First-principles data

Crystal & Space group & Case & experiment & Functional & Calculated smallest direct gap [eV] \\
\hline
orthorhombic Pb$_2$BiNbO$_6$ & Amm2 & using the Ba$_2$BiNbO$_6$ cell parameters & - & AM05 & 1.817 \\
HfSn$_2$S$_5$Se & - & sheet, under an in-plane biaxial strain of -2.4% & - & PBE0@PBE & 2.673 \\
CsKF2 & P4/mmm & - & - & GW (G0W0@PBE) & 8.283 \\
trigonal HfO$_2$ & P3$_1$21 & - & HfO2 (phase not stated): smallest direct gap = 5.9 eV & mBJ & 6.958 \\
fluorite-type SiO$_2$ & - & - & SiO2 (P42/mnm): optical gap = 8.75 eV (single crystal, 290 K, optical absorption threshold) & PBE0 & 4.331 \\
α-Si$_3$N$_4$ & - & (0001) biaxial strain, ε = -1% & unstrained Si3N4 (P31c): optical gap = 5.6 eV (powder, diffuse reflectance edge) & GFN1-xTB (tight binding) & 4.966 \\
monoclinic ordered Zr$_{0.5}$Ti$_{0.5}$O$_2$ & Pc & - & Zr0.5Ti0.5O2 (alloy, Pbcn): band gap = 3.65 eV (diffuse reflectance at room temperature) & DFT-LDA & 2.986 \\
trigonal GaInBN$_3$ & P3m1 & - & - & DFT (PBEsol) & 0.905 \\
trigonal Al$_3$PAs$_2$ & P3m1 & 1 GPa & - & PBE+D3(BJ) & 2.212 \\
InGaScAlO6 & R3 & - & - & DFT (PBEsol) & 3.080 \\
tetragonal ZrSiO$_4$ & I-4m2 & - & - & HSE06 hybrid DFT & 4.981 \\
orthorhombic ordered BaZr$_{0.5}$Ti$_{0.5}$O$_3$ & Pmm2 & - & - & DFT-LDA & 2.657 \\
trigonal TiO$_2$ & P3$_2$21 & +2.4% biaxial strain parallel to (11-20), zero out-of-plane strain & unstrained TiO2 (anatase, I41/amd): smallest direct gap = 3.5 eV & DFT (PBEsol) & 3.195 \\
rhodochrosite (manganese carbonate) & - & uniaxial [11-20] strain of +1%, laterally clamped & - & PBE+U & 4.238 \\
In2GaAl3N6 & P3m1 & at 5 GPa & - & DFT (PBE) & 1.110 \\
trigonal HfZrSnSe$_6$ & P3m1 & - & - & GW (G0W0@PBE) & 1.600 \\
monoclinic Zr$_2$TiSnS$_8$ & C2/m & (100) biaxial strain, ε = +2.4% & - & HSE06 hybrid DFT & 0.304 \\
trigonal ordered Mg$_{0.5}$Cd$_{0.5}$S$_{0.5}$Se$_{0.5}$ & P3m1 & (10-10) biaxial strain, ε = +1.2% & - & vdW-DF-cx & 1.375 \\
rhombohedral ordered Cd$_{0.5}$Zn$_{0.5}$Se & R3m & - & Cd0.5Zn0.5Se (alloy, F-43m): band gap = 2.1 eV (experimental value quoted from Adachi's 2009 compilation) & DFT-LDA & 0.365 \\
InSbSTe$_2$ & - & sheet & - & HSE06@PBE & 1.015 \\
trigonal ordered GaTe$_{0.25}$Se$_{0.5}$S$_{0.25}$ & P3m1 & uniaxial strain ∥ [11-20]: -0.5% & - & PBE0@PBE & 1.670 \\
rhombohedral InTe & R3m & - & InTe (tetragonal TlSe-type, I4/mcm): band gap = 0.4 eV (77 K, scanning tunnelling spectroscopy) & PBE+D4 & 0.238 \\
Li2HfO3 & C2/m & - & - & DFT (PBE) & 4.506 \\
PbTa2O6 & R3 & - & - & WC & 3.134 \\
tetragonal PbSrSn$_2$O$_6$ & I-42m & - & - & DFT-LDA & 1.471 \\
monoclinic HfPtS$_4$ & P2/m & - & - & DFT-LDA & 0.801 \\
Sn5Cd3O8 & Cm & +2.4% biaxial strain in the (001) plane, other dimensions held & - & rVV10 & 0.566 \\
hexagonal PbBr$_2$ & P6$_3$mc & - & PbBr2 (Pnma): band gap = 4.23 eV (from exciton spectrum) & GW (G0W0@PBE) & 3.706 \\
trigonal MgGe$_2$HfO$_5$ & P3m1 & 0.5 GPa & - & rVV10 & 1.043 \\
HfSnO4 & I41md & - & - & optB86b-vdW & 2.048 \\
rhombohedral ordered GaSe$_{0.5}$S$_{0.5}$ & R3m & +1.12% [1-100]/[0001] shear strain & - & PBE0@PBE & 2.510 \\
Ge$_2$Sb$_2$S$_5$ & - & sheet & - & HSE06 hybrid DFT & 1.043 \\